{"compound": "ScSe", "space_group": "P63/mmc", "method": "r2SCAN", "unit-cell edge length a [Å]": 3.821, "c [Å]": 12.90, "crystal density [g cm⁻³]": 5.048, "average nearest-neighbor distance [Å]": 2.704, "shortest Sc–X distance (X any atom) [Å]": 2.675}
{"compound": "Al2NP", "space_group": "Pmn21", "system": "+2% biaxial strain in the (001) plane", "method": "r2SCAN", "unit-cell edge length a [Å]": 3.493, "length of lattice vector b [Å]": 6.294, "c [Å]": 5.472, "crystal density [g cm⁻³]": 2.732, "average nearest-neighbor distance [Å]": 2.035, "distance from nitrogen to the closest atom in its first coordination shell [Å]": 1.936}
{"compound": "Ga2Se2Te", "space_group": "I41md", "system": "-3% biaxial strain in the (110) plane", "method": "HSE06", "unit-cell edge length a [Å]": 7.333, "c [Å]": 10.57, "crystal density [g cm⁻³]": 4.971, "average nearest-neighbor distance [Å]": 2.442, "distance from selenium to the closest atom in its first coordination shell [Å]": 2.411, "longest Se bond length in the first coordination shell [Å]": 2.475, "expt.": "unstrained Ga2Se2Te (I41md): a = 7.261, c = 10.72 Å (diffraction)"}
{"compound": "BaCrF6", "space_group": "R-3m", "system": "+1% biaxial strain in the (0001) plane", "method": "r2SCAN", "unit-cell edge length a [Å]": 7.428, "c [Å]": 7.069, "crystal density [g cm⁻³]": 4.473, "average nearest-neighbor distance [Å]": 1.952, "distance from chromium to the closest atom in its first coordination shell [Å]": 1.828, "longest Cr bond length in the first coordination shell [Å]": 1.828, "expt.": "unstrained BaCrF6 (R-3m): a = 7.328, c = 7.137 Å"}
{"compound": "MgHfIrIn", "space_group": "F-43m", "method": "HSE06", "unit-cell edge length a [Å]": 4.638, "c [Å]": 6.558, "crystal density [g cm⁻³]": 12.01, "average nearest-neighbor distance [Å]": 2.840, "average distance from In to its 8 nearest neighbors [Å]": 2.840}
{"compound": "orthorhombic dicadmium stannate", "system": "+0.75% uniaxial strain along [001]", "method": "r2SCAN", "unit-cell edge length a [Å]": 5.582, "length of lattice vector b [Å]": 9.897, "c [Å]": 3.224, "crystal density [g cm⁻³]": 7.599, "average nearest-neighbor distance [Å]": 2.129, "distance from oxygen to the closest atom in its first coordination shell [Å]": 2.049, "expt.": "Cd2SnO4 (Pbam): a = 5.546, b = 9.888, c = 3.193 Å (diffraction, on the paper's own axes)"}
{"compound": "Ga2Al2As3Sb", "space_group": "C2", "system": "-1% biaxial strain in the (001) plane", "method": "HSE06", "unit-cell edge length a [Å]": 12.83, "length of lattice vector b [Å]": 5.744, "c [Å]": 5.836, "crystal density [g cm⁻³]": 4.655, "average nearest-neighbor distance [Å]": 2.473, "distance from antimony to the closest atom in its first coordination shell [Å]": 2.601}
{"compound": "GaAl4N2P3", "space_group": "I-4m2", "method": "r2SCAN", "unit-cell edge length a [Å]": 3.579, "c [Å]": 24.60, "crystal density [g cm⁻³]": 3.147, "average nearest-neighbor distance [Å]": 2.122, "distance from gallium to the closest atom in its first coordination shell [Å]": 2.292, "longest Ga bond length in the first coordination shell [Å]": 2.292}
{"compound": "Ni2In3", "space_group": "P-3m1", "system": "+2% biaxial strain in the (11-20) plane", "method": "r2SCAN", "unit-cell edge length a [Å]": 4.422, "c [Å]": 5.416, "crystal density [g cm⁻³]": 8.521, "average nearest-neighbor distance [Å]": 2.649, "distance from indium to the closest atom in its first coordination shell [Å]": 2.633, "longest In bond length in the first coordination shell [Å]": 3.222, "expt.": "unstrained Ni2In3 (P-3m1): a = 4.39 Å (experimental value quoted from a crystallographic compilation)"}
{"compound": "MgV2S6", "space_group": "C2/m", "system": "-1.5% biaxial strain in the (001) plane", "method": "r2SCAN", "unit-cell edge length a [Å]": 11.62, "length of lattice vector b [Å]": 4.131, "c [Å]": 8.610, "crystal density [g cm⁻³]": 2.595, "average nearest-neighbor distance [Å]": 2.189, "distance from sulfur to the closest atom in its first coordination shell [Å]": 2.062}
{"compound": "B20 PtAl", "space_group": "P213", "system": "+0.8% biaxial strain in the (111) plane", "method": "r2SCAN", "unit-cell edge length a [Å]": 4.892, "crystal density [g cm⁻³]": 12.60, "average nearest-neighbor distance [Å]": 2.604, "distance from aluminum to the closest atom in its first coordination shell [Å]": 2.600, "longest Al bond length in the first coordination shell [Å]": 2.642, "strain along the (111) plane normal [%]": -0.748, "expt.": "unstrained PtAl (cubic, P213): a = 4.85 Å; unstrained PtAl (P213): density = 12.8 g/cm³ (X-ray)"}
{"compound": "LiCdSBr", "space_group": "P3m1", "method": "r2SCAN", "unit-cell edge length a [Å]": 4.184, "c [Å]": 6.731, "crystal density [g cm⁻³]": 3.764, "average nearest-neighbor distance [Å]": 2.468}
{"compound": "Mg3Zn2S3Se2", "space_group": "R3m", "system": "at 2 GPa", "method": "r2SCAN", "unit-cell edge length a [Å]": 3.969, "c [Å]": 48.53, "crystal density [g cm⁻³]": 3.445, "average nearest-neighbor distance [Å]": 2.383, "distance from zinc to the closest atom in its first coordination shell [Å]": 2.316, "longest Zn bond length in the first coordination shell [Å]": 2.438}
{"compound": "InAl4SbAs4", "space_group": "Imm2", "system": "+0.5% biaxial strain in the (001) plane", "method": "r2SCAN", "unit-cell edge length a [Å]": 4.165, "length of lattice vector b [Å]": 4.166, "c [Å]": 29.16, "crystal density [g cm⁻³]": 4.229, "average nearest-neighbor distance [Å]": 2.515, "distance from arsenic to the closest atom in its first coordination shell [Å]": 2.478}
{"compound": "GeSi2", "space_group": "P3m1", "system": "-1.2% uniaxial strain along [0001]", "method": "r2SCAN", "unit-cell edge length a [Å]": 3.903, "c [Å]": 9.422, "crystal density [g cm⁻³]": 3.442, "average nearest-neighbor distance [Å]": 2.365, "distance from silicon to the closest atom in its first coordination shell [Å]": 2.335, "longest Si bond length in the first coordination shell [Å]": 2.388}
{"compound": "MgScSe2", "space_group": "R-3m", "method": "r2SCAN", "unit-cell edge length a [Å]": 3.809, "c [Å]": 19.56, "crystal density [g cm⁻³]": 4.606, "average nearest-neighbor distance [Å]": 2.726}